First-principles data

At the r²SCAN+rVV10 level, Bi$_{10}$Te$_3$ (space group No. 166) shows a V/N of 35 Å³ per atom.

At the r²SCAN level, Au$_3$KGe$_2$ (space group No. 63) shows a V/N of 23 Å³ per atom.

According to r²SCAN+D4, TiS$_3$ (space group No. 11) has a V/N of 19 Å³ per atom. Experimentally, it has a volume of 18.12 Å³/atom (293 K, diffraction).

At the r²SCAN level, BaZrTeO6 (space group P-31c) shows a V/N of 16 Å³ per atom.